- Cs$_{2}$PtGe$_{3}$ in P$\bar{6}$2m, (21$\bar{3}$0)-oriented surface: r2SCAN+rVV10 γ$_{surf}$ 0.39 J m-2
- tetragonal BiAl2Se4 in No. 126: r2SCAN+rVV10 mean atomic volume 27.0 A^3/atom
- CuZn$_{4}$S$_{4}$Cl in P2$_{1}$3: r2SCAN+rVV10 density ρ 4.15 g/cm3, energy above the lowest-energy combination of other phases 55 meV atom⁻¹, E$_{coh}$ 3.32 eV/atom
- CePmN$_{2}$ in R$\bar{3}$m: DFT (r2SCAN) shear modulus 92 GPa, elastic modulus (E) 225 GPa
- nickel diphosphide (NiP$_{2}$) in Pnnm: OFR2 calculated VBM–CBM gap 0.00 eV; vs lab value: NiP2 (C2/c): band gap = 0.73 eV (optical absorption edge at room temperature)
- Mg$_{29}$Ga$_{2}$Te$_{32}$ in P$\bar{4}$2m, Ag interstitial: r2SCAN+rVV10 excess volume of the cell with one added Ag atom over the pristine cell 25.3 Å^3
- HfZn in R$\bar{3}$m: DFT (r2SCAN) maximum magnetic moment on an individual atom 0.61 μ_B, J$_{s}$ 0.05 T, Fermi-level spin polarization magnitude 3 %, energy advantage of parallel spin alignment over the best alternative arrangement 35 meV per magnetic atom
- Mn$_{2}$Pd$_{6}$B in Fm$\bar{3}$m, (3 3 1)-oriented surface: DFT (r2SCAN) γ$_{surf}$ 1.76 J m-2
- Ta$_{8}$Mo$_{4}$SbSe$_{23}$ in Cm: r2SCAN+rVV10 mean atomic volume 21.6 A^3/atom
- Nb10ZnAl4 in P42/mnm, (111) surface: DFT (r2SCAN) γ$_{surf}$ 2.44 J m-2
- Sr2NF in R-3m, (10-14) surface: DFT (r2SCAN) ionization potential 2.58 eV
- TiPt$_{2}$ in Immm, (0 1 5)-oriented surface: DFT (r2SCAN) γ$_{surf}$ 2.10 J m-2
- anatase TiO2 in I41/amd: DFT (r2SCAN) density ρ 3.88 g/cm3, energy above the lowest-energy combination of other phases -151 meV atom⁻¹, E$_{coh}$ 6.78 eV/atom; vs lab value: density = 3.9 g/cm³ (anatase), cohesive energy = 6.5625 eV per atom (anatase, 0 K)
- HoCuZn$_{2}$O$_{4}$ in P$\bar{3}$m1: DFT (r2SCAN) shear modulus 40 GPa, elastic modulus (E) 110 GPa
- Mn$_{4}$O$_{4}$(HF)$_{2}$(H$_{5}$O$_{2}$)(OH)$_{4}$F$_{5}$ in P$\bar{1}$: r2SCAN+rVV10 formation energy per atom -1.70 eV/atom
- TiNbRh$_{2}$ in I4/mmm, (1 0 1)-oriented surface: DFT (r2SCAN) vacuum work function 3.75 eV